According to r2SCAN, monoclinic TiGaLiGeO6 [Cm, monoclinic] (remark: without LO-TO splitting) has a highest zone-center phonon frequency of 814 cm⁻¹.
According to r2SCAN+U, triclinic VZr11O24 [P1, triclinic] (remark: without LO-TO splitting) has a highest zone-center phonon frequency of 772 cm⁻¹.
According to HSEsol, rhombohedral Sc3LaC3 [R3c, rhombohedral] (remark: without LO-TO splitting) has a highest zone-center phonon frequency of 586 cm⁻¹.
According to r2SCAN+U, wolframite-type magnesium tungsten oxide [P2/c, monoclinic] (remark: without LO-TO splitting) has a highest zone-center phonon frequency of 920 cm⁻¹. In experiments on MgWO4 (P2/c), the highest zone-centre phonon is 917 cm⁻¹ (Raman spectroscopy).
At the r2SCAN level, rhombohedral potassium niobium oxide [R3m, rhombohedral] (remark: without LO-TO splitting) shows a highest zone-center phonon frequency of 590 cm⁻¹. Experimentally, it has a highest zone-centre phonon of 600 cm⁻¹ (A1(TO) frequency).
At the r2SCAN level, hexagonal aluminum orthoborate [P6_322, hexagonal] (remark: without LO-TO splitting) shows a highest zone-center phonon frequency of 1268 cm⁻¹.
According to r2SCAN+rVV10, orthorhombic CdBaSiS4 [Ama2, orthorhombic] (remark: without LO-TO splitting) has a highest zone-center phonon frequency of 540 cm⁻¹.
According to r2SCANh, HPC-bismuth trioxide (remark: without LO-TO splitting) has a highest zone-center phonon frequency of 564 cm⁻¹.
At the r2SCAN+rVV10 level, alpha-Bi2O2(SeO3) [Aem2] (remark: without LO-TO splitting) shows a highest zone-center phonon frequency of 817 cm⁻¹.
At the r2SCAN level, monoclinic In2Pb2S5 [C2/m, monoclinic] (remark: without LO-TO splitting) shows a highest zone-center phonon frequency of 293 cm⁻¹.
According to r2SCAN, Al4Si3N8 [P3m1] (remark: without LO-TO splitting) has a highest zone-center phonon frequency of 1001 cm⁻¹.
According to HSE06, monoclinic CuLiGe2Te3 [Cm, monoclinic] (remark: without LO-TO splitting) has a highest zone-center phonon frequency of 359 cm⁻¹.
According to r2SCANh, orthorhombic Ti2PbCaO6 [Pmn2_1, orthorhombic] (remark: without LO-TO splitting) has a highest zone-center phonon frequency of 827 cm⁻¹.
At the r2SCAN level, zinc-blende GaN [F-43m] (remark: without LO-TO splitting) shows a highest zone-center phonon frequency of 546 cm⁻¹. Experiment gives GaN (F-43m) a highest zone-centre phonon of 552 cm⁻¹.
At the HSE06 level, cubic bismuth pyrotitanate [Fd-3m, cubic] (remark: without LO-TO splitting) shows a highest zone-center phonon frequency of 757 cm⁻¹.
According to r2SCANh, orthorhombic Al5Ga2P5S3 [Pmc2_1, orthorhombic] (remark: without LO-TO splitting) has a highest zone-center phonon frequency of 533 cm⁻¹.